First-principles data

In the lab, GeO2 (rutile, P42/mnm) shows a band gap of 4.68 eV (10 K, optical absorption).
Q: What does PBE0@PBE give for GeO₂ (germania) (C222₁, no. 20)?
A: The theoretical band gap is 6.25 eV.

Task: estimate the SevenNet-0+D3(BJ) (machine-learned potential) result for cubic rubidium hexabromostannate (at 1 GPa).
Answer: mean atomic volume 31.5 Å³ per atom

In experiments on Mo2Se3Te (alloy, P63/mmc), the optical gap is 1.42 eV (1 layer, photoluminescence peak).
Task: estimate the DFT-PBEsol result for Mo₂Se₃Te (P3m1, no. 156) (-2.4% uniaxial strain along [11-20]).
Answer: theoretical minimum direct band gap 1.210 eV

Task: estimate the mBJ result for Sr₂ScNbO₆ (strontium scandium niobium oxide) (I4/m, no. 87) (remark: doubtful).
Answer: average electron effective mass 1.00 mₑ

Q: What does DFT-PBE give for CaZnNI (R3m, no. 160)?
A: The E_f is -0.56 eV atom⁻¹.

Task: estimate the MACE-MPA-0 (machine-learned potential) result for TaNbSe5 (I4mm).
Answer: lowest q = 0 optical phonon frequency ν_opt (minus sign if imaginary) -56.04 cm^-1

Task: estimate the DFT-PBE result for HfNF (F4̄3m, no. 216).
Answer: E_f -2.33 eV atom⁻¹

Task: estimate the PBEsol+D3(BJ) result for Ge₂N₂O (Imm2, no. 44) (+1.5% uniaxial strain along [010]).
Answer: harmonic average of the effective mass of holes over crystal directions 1.481 mₑ, elastic strain energy 1.115 meV atom⁻¹ and uniaxial stress (tension positive) 1.949 GPa

Q: What does DFT-PBE give for In₂ScLaO₆ (indium scandium lanthanum oxide) (P6̄m2, no. 187)?
A: The average electron effective mass is 0.24 mₑ.

Task: estimate the PBE+U result for MnPbO₄ (manganese lead oxide) (Cmmm, no. 65).
Answer: highest spin magnetic moment among all atomic sites 3.305 μ_B

As measured, CeRuPO (P4/nmm) at ambient pressure has a band gap of 0 eV (a metal, no gap).
Task: estimate the DFT-PBE result for CeRuPO (P4/nmm, no. 129) (at 10 GPa).
Answer: theoretical band gap 0.00 eV

Q: What does DFT-PBE give for Ti3Si3N8 (P-6) (remark: without LO-TO splitting)?
A: The top zone-centre optical mode is 930 cm^-1.